CuZn2InS4 [Pmn21]
functional: hybrid DFT (HSE06)
volume: 20.8 A^3/atom

Ba3V2S8 [R-3m]
functional: DFT-PBE
volume: 26.6 A^3/atom

KLiMnTe2 [I-4m2, no. 119]
functional: DFT (r2SCAN)
volume: 29.8 A^3/atom

As2O3 [R3m, no. 160]
functional: r2SCAN+D4
volume: 18.0 A^3/atom
measured: As2O3 (P21/c): volume 16.25 Å³/atom (100 K, diffraction)

CdInAlTe4 [I-4]
functional: DFT (r2SCAN)
volume: 34.4 A^3/atom

RbPd3As2 [C2/m]
functional: DFT (r2SCAN)
volume: 21.6 A^3/atom

MgScTa2N5 [Cm, no. 8]
functional: r2SCAN+rVV10
volume: 11.7 A^3/atom

Os3C4O4Br8 [P1, no. 1]
functional: r2SCAN+rVV10
volume: 23.7 A^3/atom

Na4HgF4 [I4/mmm, no. 139]
functional: r2SCAN+rVV10
volume: 14.5 A^3/atom

NaNi2GeAs [P4/nmm, no. 129]
functional: r2SCAN+rVV10
volume: 15.7 A^3/atom

K2CoAs2 [Cmcm, no. 63]
functional: r2SCAN+rVV10
volume: 25.1 A^3/atom

BaSnWO6 [P6_322, no. 182]
functional: DFT (r2SCAN)
volume: 15.7 A^3/atom